With DFT-r2SCAN, we obtain for FeGaAl (space group #47) an average volume per atom of 15.4 Å^3/atom.
Calculations on LuB₂C (space group #55) with DFT-r2SCAN yield an average volume per atom of 10.1 Å^3/atom.
With r²SCAN+rVV10, we obtain for Mo₂TeSe₃ (space group #156) an average volume per atom of 21.8 Å^3/atom.
With r²SCAN+rVV10, we obtain for Tl₄SeI₂ (space group #55) an average volume per atom of 37.9 Å^3/atom.
Calculations on CrFe₃As₄ (space group #6) with DFT-r2SCAN yield an average volume per atom of 14.9 Å^3/atom.
With DFT-r2SCAN, we obtain for Rb3AlO3 (space group C2/m) an average volume per atom of 19.4 Å^3/atom.
With DFT-r2SCAN, we obtain for Sr₄Ni₃O₉ (space group #150) an average volume per atom of 12.5 Å^3/atom.
With r²SCAN+U, we obtain for V4Mo2O13 (space group C2/m) an average volume per atom of 12.2 Å^3/atom.
With r²SCAN+U+rVV10, we obtain for (NH4)2Ni(H2P2O7)2·2H2O (space group P-1) an average volume per atom of 9.0 Å^3/atom. Experimentally, it has a volume of 9.62 Å³/atom (301 K, diffraction).
With DFT-r2SCAN, we obtain for CaPd5As2 (space group Immm) an average volume per atom of 17.6 Å^3/atom.
With r²SCAN+U, we obtain for Mn₂VO₃(PO₄) (space group #8) an average volume per atom of 12.1 Å^3/atom.
Calculations on BaAg₂SiTe₄ (space group #23) with r²SCAN+rVV10 yield an average volume per atom of 31.5 Å^3/atom.
Calculations on TaReSi (space group #46) with DFT-r2SCAN yield an average volume per atom of 14.9 Å^3/atom.
Calculations on Mn6FeZnN2 (space group P4/mmm) with DFT-r2SCAN yield an average volume per atom of 12.2 Å^3/atom.
Calculations on Sc3FeAl3Ge2 (space group P-62m) with DFT-r2SCAN yield an average volume per atom of 17.0 Å^3/atom.
Calculations on manganese orthoarsenate (Mn₃(AsO₄)₂) (space group #14) with r²SCAN+U yield an average volume per atom of 13.1 Å^3/atom. In experiments on it, the volume is 13.01 Å³/atom (293 K, diffraction).